{"compound": "As4Te3", "space_group": "R-3m", "method": "TM", "remark": "doubtful: it includes the strain energy of another functional's geometry", "formation energy per atom [eV per atom]": 0.02}
{"compound": "NbPt2S4Se2", "space_group": "C2/m", "method": "SCAN+rVV10", "DOS within ~0.2 eV of E_F [states/eV per atom]": 0.460}
{"compound": "intermetallic TiFe2Al", "space_group": "P4/mmm", "method": "HSE06", "theoretical electronic band gap [eV]": 0.00}
{"compound": "titanium rhodium zinc germanide TiRh4Zn2Ge", "space_group": "P4/mmm", "system": "+1% (001) biaxial strain", "method": "HSE06", "mean atomic volume [Å³ per atom]": 13.7}
{"compound": "FeP2S4", "space_group": "C2/m", "method": "LDA", "DOS within ~0.2 eV of E_F [states/eV per atom]": 0.443}
{"compound": "ErAlB2O6", "space_group": "R-3", "method": "MGGAC", "maximum local spin moment [μ_B]": 2.952}
{"compound": "intermetallic MgTi4Co5", "space_group": "P4/mmm", "method": "LDA", "remark": "doubtful", "net magnetic moment μ [Bohr magnetons per atom]": 0.00}
{"compound": "ordered Mg0.5Hg0.5S0.25Se0.75", "space_group": "P3m1", "method": "PBEsol", "compression modulus [GPa]": 51}
{"compound": "C4Cl3CoO4Pb", "space_group": "R3", "method": "PET-OMat-S+D3(BJ) (machine-learned potential)", "elastic modulus C11 [GPa]": 13.61, "elastic modulus C12 [GPa]": 3.08, "elastic modulus C13 [GPa]": 1.75, "elastic modulus C33 [GPa]": 16.35, "elastic modulus C44 [GPa]": -0.43}
{"compound": "In2Al6As6BiSb", "space_group": "Cm", "system": "+3% shear, axes [100] and [010]", "method": "PBEsol", "elastic strain energy [meV/atom]": 1.776, "τ_shear [GPa]": 0.736}
{"compound": "ordered PtS1.6Se0.4", "space_group": "P-3m1", "system": "under 0.5 GPa", "method": "HSE06+D3", "volume strain ε_V [%]": -2.510}
{"compound": "Bi2SO5", "space_group": "P1", "system": "under 5 GPa", "method": "vdW-DF-cx", "hole effective mass (harmonic mean over directions) [m_0]": 1.133}
{"compound": "zirconium selenide ZrSe3", "space_group": "P21/m", "method": "rev-vdW-DF2", "mean atomic volume [Å³ per atom]": 23.9, "observed": "volume 23.74 Å³/atom (diffraction)"}
{"compound": "Cd5Hg2Se2Te5", "space_group": "R3m", "method": "SevenNet-l3i5+D3(BJ) (machine-learned potential)", "formation energy per atom [eV per atom]": -0.32}
{"compound": "vanadium tungsten silicide V2WSi6", "space_group": "C222", "system": "[001] axis strained uniaxially by +1%", "method": "HSE06", "theoretical electronic band gap [eV]": 0.00}
{"compound": "C3H9ISn", "space_group": "P21/m", "system": "under 1.5 GPa", "method": "HSE06+D3(BJ)", "theoretical direct band gap [eV]": 4.851}
{"compound": "Sc2TeS", "space_group": "R-3m", "method": "HISS", "theoretical electronic band gap [eV]": 0.00}
{"compound": "Mg3Be2Se4Te", "space_group": "R3m", "method": "HSE06", "theoretical direct band gap [eV]": 2.037, "hole effective mass (harmonic mean over directions) [m_0]": 0.459}
{"compound": "PbGe4S3Te2", "space_group": "I4mm", "method": "r2SCAN", "crystal density [g/cm^3]": 5.589, "average nearest-neighbor distance [Å]": 2.589, "length of lattice vector a [Å]": 4.093, "cell length c [Å]": 30.12, "Pb-site bond length averaged over the 6 nearest neighbours [Å]": 2.999}
{"compound": "K4Ag3AuZr2S8", "space_group": "C2", "system": "ε = +1.6% along [001], all other strain components zero", "method": "PBEsol", "average electron effective mass [m_0]": 0.36}
{"compound": "SO2", "space_group": "Aea2", "system": "[100] axis strained uniaxially by +0.8%", "method": "r²SCAN+D3(BJ)", "median of the energy distribution of optical transitions [eV]": 9.460, "elastic strain energy [meV/atom]": -0.017, "uniaxial stress σ (positive in tension) [GPa]": 0.135}
{"compound": "BaSCl", "space_group": "C2/m", "method": "HSE06", "theoretical electronic band gap [eV]": 3.20}
{"compound": "Sr4GeSeBr2", "space_group": "P2/m", "method": "PET-OMAD-S (machine-learned potential)", "compression modulus [GPa]": 23}
{"compound": "In4Ga2P5As", "space_group": "P3m1", "system": "+4.5% uniaxial strain along [1-100], other dimensions held", "method": "PBEsol", "elastic strain energy [meV/atom]": 16.63, "uniaxial stress σ (positive in tension) [GPa]": 4.834}
{"compound": "CdZnSSe", "space_group": "P63mc", "method": "BEEF-vdW", "mean atomic volume [Å³ per atom]": 25.3}
{"compound": "In2GaSbN4", "space_group": "Amm2", "method": "PET-OMat-S (machine-learned potential)", "formation energy per atom [eV per atom]": 0.16}
{"compound": "silver tin selenide Ag2SnSe3", "space_group": "Cmc21", "system": "under biaxial strain of -4.5% in the (001) plane, other dimensions fixed", "method": "r2SCAN", "average nearest-neighbor distance [Å]": 2.511, "minimum first-shell distance around Ag [Å]": 2.535, "largest Ag–ligand distance in the first coordination shell [Å]": 2.676}
{"compound": "C2H2Cl4", "space_group": "P21/c", "system": "under 1.5 GPa", "method": "HSE06+D3(BJ)", "theoretical electronic band gap [eV]": 6.55}
{"compound": "ordered In0.625Ga0.375As0.625Sb0.375", "space_group": "R3m", "method": "PET-OMAD-S (machine-learned potential)", "mean atomic volume [Å³ per atom]": 28.5}
{"compound": "ordered Cs2SrCl2I0.5Br1.5", "space_group": "Amm2", "method": "HSE06", "threshold energy for strong absorption (10 per micrometer) [eV]": 6.260, "refractive index n (λ = 193 nm)": 2.258}
{"compound": "SnBrI", "space_group": "Pnma", "system": "under biaxial strain of +1.5% in the (001) plane, other dimensions fixed", "method": "r²SCAN+rVV10", "hole effective mass (harmonic mean over directions) [m_0]": 0.624, "elastic strain energy [meV/atom]": 1.711, "avg. in-plane stress (+ = tension) [GPa]": 0.512}
{"compound": "platinum nickel germanide Pt3Ni3Ge4", "space_group": "Cm", "system": "under 5 GPa", "method": "PBEsol", "DOS within ~0.2 eV of E_F [states/eV per atom]": 0.410}